DFT results

At the PET-OMAD-S (machine-learned potential) level, orthorhombic ordered Hf0.6Zr0.4N (Immm) (-4.5% uniaxial strain along [010]) shows a volume of 11.2 Å³ per atom.

At the BLYP level, cubic ordered NaBr0.75Cl0.25 (Pm-3m) (at 1 GPa) shows a volume of 26.5 Å³ per atom.

At the GFN1-xTB (tight binding) level, PbSi5C6 (P31m) shows a volume of 12.1 Å³ per atom.

According to PBEsol, CaTi4P6O24 (R-3) (+1.5% uniaxial strain along [0001]) has a volume of 13.0 Å³ per atom.

At the MACE-MPA-0+D3(BJ) (machine-learned potential) level, tetragonal ScGaO3 (I4/mcm) shows a volume of 10.4 Å³ per atom.

According to CHGNet 0.3.0+D3(BJ) (machine-learned potential), cubic LaAlO3 has a volume of 10.8 Å³ per atom. In experiments on it, the volume is 11.11 Å³/atom (diffraction).

At the PBEsol level, orthorhombic GeZrO4 (Cmmm) shows a volume of 11.1 Å³ per atom. Measurements on GeZrO4 (I41/a) find a volume of 10.41 Å³/atom (diffraction).

At the PBEsol level, trigonal SnSi2CGe2 (P3m1) (-2% uniaxial strain along [0001]) shows a volume of 19.3 Å³ per atom.

According to PBEsol+D3, cubic Cu2O (Pn-3m) has a volume of 12.4 Å³ per atom. Experiment gives it a volume of 12.97 Å³/atom (diffraction).

At the SevenNet-0 (machine-learned potential) level, monoclinic Hf4ZrW3C8 (Cm) (+2.4% biaxial strain in the (001) plane) shows a volume of 12.0 Å³ per atom.

According to PBE+D3(BJ), rhombohedral LiPNF (R3m) has a volume of 11.1 Å³ per atom.

According to GFN1-xTB (tight binding), famatinite Ga0.75Al0.25As (+2% uniaxial strain along [100]) has a volume of 23.6 Å³ per atom.

According to MACE-MPA-0 (machine-learned potential), orthorhombic BaSrZr2O6 (Cmcm) (-0.8% biaxial strain in the (001) plane) has a volume of 14.8 Å³ per atom.

At the MS2 level, monoclinic MnGaSe2Cl (P2/m) (remark: not the ground state) shows a volume of 23.2 Å³ per atom.

At the PBE level, Sr2MnMoO6 (Fm-3m) (at 4.5 GPa) (remark: doubtful) shows a volume of 11.7 Å³ per atom. Measurements on Sr2MnMoO6 (P21/c) at ambient pressure find a volume of 12.81 Å³/atom (diffraction).

According to rVV10, BN (P63/mmc) (-0.5% biaxial strain in the (0001) plane) has a volume of 9.1 Å³ per atom. Measurements on unstrained BN (P63/mmc) find a volume of 9.04 Å³/atom (diffraction).

At the PET-OMAD-S (machine-learned potential) level, antiperovskite Ca3PbO (Pm-3m) shows a volume of 22.1 Å³ per atom. Measurements on it find a volume of 22.77 Å³/atom (diffraction).

According to PET-OMat-S (machine-learned potential), orthorhombic FeS (Pnma) has a volume of 13.7 Å³ per atom. In experiments on FeS (P-62c), the volume is 15.08 Å³/atom (294 K, diffraction).

At the PBEsol level, tetragonal Mg2ZrTiO6 (I4mm) shows a volume of 13.3 Å³ per atom.

At the PBE+U level, triclinic Ag2VAsO6 (P-1) shows a volume of 14.1 Å³ per atom.

According to MACE-MPA-0 (machine-learned potential), rhombohedral ordered Sc0.5In0.5N (R-3m) (-2% biaxial strain in the (10-10) plane) has a volume of 11.8 Å³ per atom.

At the GFN1-xTB (tight binding) level, trigonal WMo3SSe7 (P3m1) (remark: doubtful: it relaxed to a cell whose proportions differ from the given one's by over 8%) shows a volume of 19.4 Å³ per atom.

At the PBE level, GaAl3O6 (R3) (-1.2% biaxial strain in the (0001) plane) shows a volume of 8.9 Å³ per atom.

According to r2SCAN, β-Si3N4 has a volume of 10.4 Å³ per atom. When it is measured, the volume is 10.39 Å³/atom (150 K, diffraction).